Calculated properties

CaSnC2O6 (R-3), (0001) in-plane biaxial strain of +3%, no out-of-plane cell relaxation by HSE => computed smallest direct gap 4.981 eV, hole mass (harmonic mean over directions) 2.676 m_e, energy relative to the unstrained cell 12.37 meV/atom, mean in-plane stress, positive in tension 5.108 GPa
La3CuPbSe7 (P63) by HSE => computed smallest direct gap 1.234 eV
CsNa2P (Fm-3m) by r²SCAN => computed smallest direct gap 1.543 eV
ordered CsLaTe0.5Se1.5 (P3m1) by evGW0@r2SCAN => computed smallest direct gap 3.467 eV
ordered Si0.5Ge0.5O2 (I-4), [100]–[001] shear strain: +1.8% by HSEsol => computed smallest direct gap 6.781 eV
GeAsSe (Pnna), +1.5% uniaxial strain along [100] by HSE06+D3(BJ) => computed smallest direct gap 2.413 eV
LaYTa2O8 (P2) by HSE => computed smallest direct gap 5.800 eV, median energy of the optical transitions 10.39 eV
YScGa2O6 (P-3) by DD-RSH-CAM => computed smallest direct gap 5.883 eV
C20H10N2 (P-1), at 3 GPa by rVV10 => computed smallest direct gap 0.674 eV
K5AuBi2 (R-3m) by r²SCAN => computed smallest direct gap 0.922 eV
NaHS (P21/m) by DD-PBE0 => computed smallest direct gap 5.590 eV
Ge3Sn3Si2 (Cm) by HSE => computed smallest direct gap 0.876 eV
HgBrI (Cmc21), P = 4 GPa by r²SCAN => computed smallest direct gap 1.594 eV; vs observed: HgBrI (alloy, Cmc21) at ambient pressure: band gap = 2.7 eV (approximate absorption edge from UV-vis diffuse reflectance)
SnZnS2 (P63mc) by evGW0@r2SCAN => computed smallest direct gap 2.204 eV
cyclododecasulfur (S) by mTASK => computed smallest direct gap 3.419 eV
Ga2Al3As4Sb (Imm2) by revPBE0 => computed smallest direct gap 2.278 eV